Computed values

Q: What does GGA-PBEsol give for AuIn2 (Fm-3m) (-2% uniaxial deformation along [110])?
A: The ρ(300 K) is 7.6 uOhm cm.
In the lab, unstrained AuIn2 (Fm-3m) shows a resistivity of 6.3 μΩ cm (273 K).

Q: What does GGA-PBEsol give for CsBi2 (Fd-3m)?
A: The lowest Γ-point phonon frequency excluding acoustic modes (imaginary reported as negative) is 48.55 cm⁻¹.

Task: estimate the r²SCAN result for WTi3 (P4/mmm).
Answer: DOS near E_F (about ±0.2 eV) 1.670 states/eV per atom, average v_F 3.003 10⁵ m/s, ħω_p (directional average) 5.543 eV, Drude ħω_p (ab-plane component) 6.117 eV, c-axis unscreened plasma energy 4.163 eV and direction-averaged resistivity scaling figure of merit (ρ_0λ) 5.850 10⁻¹⁶ Ω m²

Task: estimate the vdW-DF-C09 result for ordered In0.5Al0.5P (P-4m2) (using the GaAlP2 cell parameters).
Answer: average electron effective mass 0.30 m_e

Q: What does r²SCAN give for B2NP (P-4m2) (biaxial ε_∥ = -0.5%, (001) plane)?
A: The volume per atom is 8.5 Å3/atom.

Q: What does PET-OMat-S (machine-learned potential) give for AlNbC2 (R-3m)?
A: The elastic stiffness coefficient c44 is 88.33 GPa, the Poisson's ratio ν_H in the Hill approximation is 0.266, the polycrystalline longitudinal sound velocity is 8.540 km/s, the polycrystalline transverse sound velocity is 4.823 km/s and the elastic Debye temperature θ_D is 725.4 K.

Task: estimate the GW (G0W0 from PBE) result for KSnAs (P6_3mc).
Answer: calculated bandgap 0.74 eV
As measured, it has an optical gap of 0.65 eV (from a Tauc plot for an indirect gap, at an unstated temperature, by diffuse reflectance).

Q: What does GGA-PBE give for Cu3TaSe4 (P-43m)?
A: The calculated minimum direct energy gap is 2.049 eV.

Task: estimate the r²SCAN result for rock-salt hafnium(III) nitride.
Answer: calculated bandgap 0.00 eV
Experimentally, HfN (Fm-3m) has a band gap of 0 eV (a metal, no gap).

Q: What does PBE+D3(BJ) give for cubic diamond (carbon) (pressurized to 6 GPa)?
A: The volume per atom is 5.6 Å3/atom.
In experiments on C (Fd-3m) at ambient pressure, the volume is 5.67 Å³/atom (323 K, diffraction).

Task: estimate the GGA-PBEsol result for NbWC (Pmn21) (on the lattice of VWC).
Answer: electron-phonon mass enhancement parameter λ 0.363 and electron mean free path (EMFP) at 300 K 9.001 nm

Task: estimate the PET-OMAD-S (machine-learned potential) result for Ga3AlP4 (P-4m2).
Answer: elastic stiffness coefficient c44 57.19 GPa, Poisson's ratio ν_H in the Hill approximation 0.266, hardness (Vickers, empirical estimate) 6.647 GPa, polycrystalline longitudinal sound velocity 6.108 km/s, polycrystalline transverse sound velocity 3.449 km/s and elastic Debye temperature θ_D 419.4 K

Task: estimate the r²SCAN result for SiTaC2 (R-3m).
Answer: lowest Γ-point phonon frequency excluding acoustic modes (imaginary reported as negative) 152.1 cm⁻¹, ρ_ab (phonon-limited, 300 K) 21.86 uOhm cm, e-ph resistivity at 300 K (I ∥ c) 17.91 uOhm cm, electron-phonon mass enhancement parameter λ 0.607 and electron mean free path (EMFP) at 300 K 5.889 nm

Task: estimate the GGA-PBE result for B3 beryllium monosulfide.
Answer: volume per atom 14.5 Å3/atom

Task: estimate the GGA-PBEsol result for Hf3MoAl2N2 (P3m1).
Answer: DOS near E_F (about ±0.2 eV) 0.333 states/eV per atom

Task: estimate the GGA-PBEsol result for Nb (Im-3m).
Answer: volume per atom 17.4 Å3/atom
As measured, it has a volume of 17.98 Å³/atom (diffraction).

Task: estimate the GGA-PBEsol result for delafossite PtCoO2 (biaxial ε_∥ = +3%, (0001) plane) (remark: doubtful).
Answer: DOS near E_F (about ±0.2 eV) 0.133 states/eV per atom, c-axis unscreened plasma energy 0.036 eV, direction-averaged resistivity scaling figure of merit (ρ_0λ) 22.56 10⁻¹⁶ Ω m² and ρλ along the c-axis 348400 10⁻¹⁶ Ω m²

Q: What does DFT-LDA give for rhombohedral barium metatitanate (R3m) (-3% uniaxial deformation along [0001])?
A: The hole effective mass m_h* harmonically averaged over directions is 1.117 m_e, the E_strained − E_unstrained is 10.77 meV/atom and the stress along the uniaxial loading direction (positive for tension) is -9.264 GPa.

Task: estimate the DFT-LDA result for gamma-TiCu (pressurized to 6 GPa).
Answer: DOS near E_F (about ±0.2 eV) 0.578 states/eV per atom and average v_F 3.981 10⁵ m/s

Task: estimate the r²SCAN result for metallic silver (Ag) (biaxial ε_∥ = -2%, (001) plane).
Answer: ρ_ab (phonon-limited, 300 K) 1.715 uOhm cm, e-ph resistivity at 300 K (I ∥ c) 1.752 uOhm cm, electron-phonon mass enhancement parameter λ 0.137 and electron mean free path (EMFP) at 300 K 50.63 nm
Experiment gives unstrained Ag (Fm-3m) a resistivity of 1.63 μΩ cm (bulk), a resistivity of 1.59 μΩ cm (DC) and an electron–phonon coupling constant of 0.1 (point-contact (transport-like) lambda, free-electron model, point-contact spectroscopy).

Q: What does PBE+D3 give for GaAlP2 (P-4m2)?
A: The static ε_r is 11.5.

Q: What does GGA-PBEsol give for rock-salt calcium monosulfide?
A: The direction-averaged lattice contribution to the thermal conductivity at 300 K is 27.40 W m⁻¹ K⁻¹ and the isotopically pure lattice thermal conductivity κ_pure at 300 K, averaged over x, y and z is 29.46 W m⁻¹ K⁻¹.

Q: What does GGA-PBEsol give for Li2AuSn (F-43m)?
A: The unit cell dimension a is 6.436 Å, the mass per unit volume is 8.211 g/cc and the ⟨d_NN⟩ is 2.787 Å.
In the lab, it shows a = 6.438 Å (diffraction).

Q: What does GGA-PBEsol give for ordered HgSe0.5Te0.5 (P-4m2) (using the Cd2SeTe cell parameters)?
A: The ⟨d_NN⟩ is 2.698 Å and the mean bond length between the Hg site and its 4 nearest neighbours is 2.726 Å.

Task: estimate the HSEsol result for half-Heusler YNiSb (+1.5% uniaxial deformation along [001]).
Answer: calculated bandgap 0.41 eV

Task: estimate the PW91 result for ordered Mg0.5Cd0.5Se (R-3m) (using the MgZnSe2 cell parameters).
Answer: calculated bandgap 0.66 eV

Task: estimate the PET-OMAD-S (machine-learned potential) result for InScAl2N4 (R-3m).
Answer: bulk elastic modulus 214 GPa

Task: estimate the r²SCAN result for AlB2-type VB2 (P6/mmm).
Answer: lowest Γ-point phonon frequency excluding acoustic modes (imaginary reported as negative) 476.6 cm⁻¹

Q: What does GGA-PBEsol give for rock-salt NbC (Fm-3m) (at 5 GPa)?
A: The volume per atom is 10.8 Å3/atom.
When NbC (Fm-3m) at ambient pressure is measured, the volume is 11.16 Å³/atom (diffraction).

Task: estimate the r²SCAN result for Mo2RhAl5 (P4/mmm).
Answer: calculated bandgap 0.00 eV

Q: What does PBE+D3(BJ) give for hexagonal H2CdO2 (under biaxial strain of -2.4% in the (0001) plane, other dimensions fixed) (remark: doubtful)?
A: The shortest H–neighbor distance in the first coordination shell is 0.983 Å and the distance from H to its farthest first-shell neighbor is 0.983 Å.

Task: estimate the GGA-PBEsol result for Ti2HfCN2 (I4mm) (remark: without LO-TO splitting).
Answer: highest optical phonon frequency at Γ 664 cm⁻¹